NaGaSn [#194]
functional: r²SCAN
volume: 28 Å³/atom

TaTi₃C₂N₂ [#139]
functional: PET-OMAD-S (machine-learned potential)
bulk modulus: 255 GPa

Ta3W2 [R-3m]
functional: PET-OMat-S (machine-learned potential)
volume: 17 Å³/atom

Ta₂In [#139], in the V₂In lattice
functional: r²SCAN
remark: without LO-TO splitting
highest zone-center phonon frequency: 232 cm-1

inverse Heusler Mn₂RuSn
functional: optPBE-vdW
remark: without LO-TO splitting
highest zone-center phonon frequency: 222 cm-1

Zr₄WCr [#123]
functional: BLYP
net magnetic moment: 0.2 μB/atom

LuPdSi [P63/mmc]
functional: PET-MAD-S 1.6 (machine-learned potential)
lowest optical phonon at the zone centre (negative if imaginary): -67.56 cm⁻¹

InGaP₂ [#156], pressurized to 1 GPa
functional: PBEsol
remark: without LO-TO splitting
highest zone-center phonon frequency: 359 cm-1
observed: InGaP2 (alloy, F-43m) at ambient pressure: highest zone-centre phonon = 372 cm⁻¹ (infrared transmission)

Cu₂ZnSiS₂Te₂ [#5], (001) plane strained biaxially by +1.5%
functional: r²SCAN
volume: 22 Å³/atom

Si₃CSn₂ [#44], (100) plane strained biaxially by -0.75%
functional: HSE06
volume: 20 Å³/atom

Cu₂InScSe₃S [#1]
functional: r2SCAN+SOC
remark: doubtful: it includes the strain energy of another functional's geometry
formation energy: -0.9 eV/atom

TiW₂C₂ [#71]
functional: PET-OMAD-S (machine-learned potential)
shear modulus (Hill average): 121.3 GPa
Young's modulus (Hill average): 308.1 GPa
Poisson's ratio (Hill average): 0.270
longitudinal speed of sound in a polycrystal: 5.553 km/s
transverse speed of sound in a polycrystal: 3.115 km/s
elastic Debye temperature: 454.9 K

W₂TiMoSe₈ [#25]
functional: r2SCAN+rVV10
lowest optical phonon at the zone centre (negative if imaginary): 22.10 cm⁻¹

Cs₂FeCdC₆N₆ [#225], pressurized to 4 GPa
functional: r²SCAN
volume: 18 Å³/atom

CaZn₃Al₄ [#123]
functional: PET-MAD-S 1.6 (machine-learned potential)
bulk modulus: 70 GPa

HfPd3Zn2 [P4/mmm]
functional: PBEsol
resistivity times mean free path, ρλ (along c): 18.87 10⁻¹⁶ Ω m²